Calculated properties

formula & symmetry & system & functional & remark & ω_max(Γ) [cm-1] & measured \\
\hline
NbIr2 & Cmcm & - & MACE-MPA-0 (machine-learned potential) & without LO-TO splitting & 194 & - \\
rhombohedral ScAuSe2 & R3m & - & GGA-PBEsol & without LO-TO splitting & 278 & - \\
monoclinic ZrNb5 & C2/m & - & PET-MAD-S 1.6 (machine-learned potential) & without LO-TO splitting & 196 & - \\
VNi6Bi & P4/mmm & -2% biaxial strain in the (001) plane & GGA-PBEsol & without LO-TO splitting & 293 & - \\
monoclinic PbCd2ZnSe4 & Pm & biaxial ε∥ = +1.2%, (001) plane & GGA-PBEsol & without LO-TO splitting & 214 & - \\
cubic VCo3S4 & P-43m & same cell size and shape as VCo3Se4 & GGA-PBEsol & without LO-TO splitting & 469 & - \\
rutile-type zirconium(IV) oxide & - & 8 GPa & r²SCAN & without LO-TO splitting & 820 & ZrO2 (monoclinic, P21/c) at ambient pressure: highest zone-centre phonon = 757 cm⁻¹ (highest Raman-active mode, Raman spectroscopy) \\
rhombohedral Ga4P3As & R-3m & - & r²SCAN & without LO-TO splitting & 258 & - \\
tetragonal Ga5PAs4 & I-4m2 & same cell size and shape as In5PAs4 & PET-OMAD-S+D3(BJ) (machine-learned potential) & without LO-TO splitting & 283 & - \\
ZnSnS3 & R-3 & - & HSE06+D3(BJ) & without LO-TO splitting & 380 & - \\
chalcopyrite zinc germanium diarsenide & I-42d & biaxial ε∥ = +1.2%, (001) plane & r²SCAN & without LO-TO splitting & 268 & unstrained ZnGeAs2 (I-42d): highest zone-centre phonon = 276 cm⁻¹ (room-temperature micro-Raman) \\
trigonal Mo2ZrCN2 & P3m1 & same cell size and shape as Hf2ZrCN2 & PET-MAD-S 1.6 (machine-learned potential) & without LO-TO splitting & 520 & - \\
LaAuGa2 & R-3m & - & vdW-DF2 & without LO-TO splitting & 142 & - \\
V2WTi & Fm-3m & at 3 GPa & HSE & without LO-TO splitting & 255 & - \\
monoclinic Ca2La2O2S3 & C2/m & - & MACE-MPA-0 (machine-learned potential) & without LO-TO splitting & 493 & - \\
HgAs2 & P-3m1 & - & LDA & without LO-TO splitting & 225 & - \\